Computed values

InMoTaC (P-3m1, No. 164) was studied in DFT (PBEsol) (remark: without LO-TO splitting), where its highest zone-center phonon equals 688 cm-1.

Within r2SCAN meta-GGA, magnesium silicon arsenide (Pna21, No. 33) (remark: without LO-TO splitting) is found to have a highest zone-center phonon of 406 cm-1.

Zr2TiS3Se3 (P3m1, No. 156) was studied in MACE-MPA-0+D3(BJ) (machine-learned potential) (remark: without LO-TO splitting), where its highest zone-center phonon equals 317 cm-1.

Within r2SCAN meta-GGA, WMoSn (I4/mmm) (at 4.5 GPa) (remark: without LO-TO splitting) is found to have a highest zone-center phonon of 266 cm-1.

Within r2SCAN meta-GGA, Zn3Cd2MgTe6 (P3m1, No. 156) (remark: without LO-TO splitting) is found to have a highest zone-center phonon of 279 cm-1.

Pd3TeS3Se2 (Cm, No. 8) was studied in r2SCAN+D3(BJ) (remark: without LO-TO splitting), where its highest zone-center phonon equals 280 cm-1.

Within r2SCAN meta-GGA, ordered Ba0.25Sr0.5Ca0.25Se (Cmmm, No. 65) (under biaxial strain of +0.75% in the (010) plane) (remark: without LO-TO splitting) is found to have a highest zone-center phonon of 191 cm-1.

Within r2SCAN+D3(BJ), BiGa2SbSe4Te2 (Cm, No. 8) (in the In2BiSbSe4Te2 lattice) (remark: without LO-TO splitting) is found to have a highest zone-center phonon of 250 cm-1.

Hf2Zr2C (P-3m1) was studied in SevenNet-l3i5 (machine-learned potential) (remark: without LO-TO splitting), where its highest zone-center phonon equals 484 cm-1.

ordered In0.5Al0.5Au (P4/mmm, No. 123) was studied in HSE06 hybrid DFT (remark: without LO-TO splitting), where its highest zone-center phonon equals 177 cm-1.

Within DFT (PBEsol), Au4Al3 (I4/mmm) (+5.4% shear strain between [110] and [001]) (remark: without LO-TO splitting) is found to have a highest zone-center phonon of 350 cm-1.

Within PET-OMAD-S (machine-learned potential), Ba3Se2Te (P-3m1, No. 164) (remark: without LO-TO splitting) is found to have a highest zone-center phonon of 143 cm-1.

ZnNiPtHf (F-43m, No. 216) (+2% biaxial strain parallel to (111), zero out-of-plane strain) was studied in r2SCAN meta-GGA (remark: without LO-TO splitting), where its highest zone-center phonon equals 163 cm-1.

Within SevenNet-0 (machine-learned potential), TiCrC2 (R3m) (remark: without LO-TO splitting) is found to have a highest zone-center phonon of 823 cm-1.

ringwoodite (dimagnesium silicate) (-3.6% biaxial strain parallel to (001), zero out-of-plane strain) was studied in r2SCAN meta-GGA (remark: without LO-TO splitting), where its highest zone-center phonon equals 903 cm-1. As measured, unstrained Mg2SiO4 (spinel, Fd-3m) has a highest zone-centre phonon of 837 cm⁻¹ (powder, micro-Raman).

Au2Hf3 (I4/mmm, No. 139) was studied in WC (remark: without LO-TO splitting), where its highest zone-center phonon equals 157 cm-1.

Within PET-MAD-S 1.6 (machine-learned potential), wurtzite magnesium telluride (uniaxial [11-20] strain of -1%) (remark: without LO-TO splitting) is found to have a highest zone-center phonon of 279 cm-1.

zinc indium selenide (R3m, No. 160) was studied in r2SCAN+D3(BJ) (remark: without LO-TO splitting), where its highest zone-center phonon equals 244 cm-1.

S (Cmme) (at 4 GPa) was studied in DFT-LDA (remark: without LO-TO splitting), where its highest zone-center phonon equals 735 cm-1. Experimentally, S (orthorhombic (rhombic), Fddd) at ambient pressure has a highest zone-centre phonon of 477 cm⁻¹ (100 K, Raman-active Ag internal mode, Raman scattering).

Within HSE06 hybrid DFT, NbSc2LiO6 (R3, No. 146) (under biaxial strain of +4.5% in the (0001) plane) (remark: without LO-TO splitting) is found to have a highest zone-center phonon of 715 cm-1.

Within r2SCAN meta-GGA, Rh3Ti (Pm-3m, No. 221) (uniaxial [111] strain of +3%) (remark: without LO-TO splitting) is found to have a highest zone-center phonon of 232 cm-1.

ZnRuNb (P63/mmc, No. 194) was studied in DFT (PBEsol) (remark: without LO-TO splitting), where its highest zone-center phonon equals 272 cm-1.

MgCdHgTe3 (Imm2) was studied in DFT (PBEsol) (remark: without LO-TO splitting), where its highest zone-center phonon equals 257 cm-1.

Within HSE06 hybrid DFT, CrNb7 (Cmmm, No. 65) (remark: without LO-TO splitting) is found to have a highest zone-center phonon of 242 cm-1.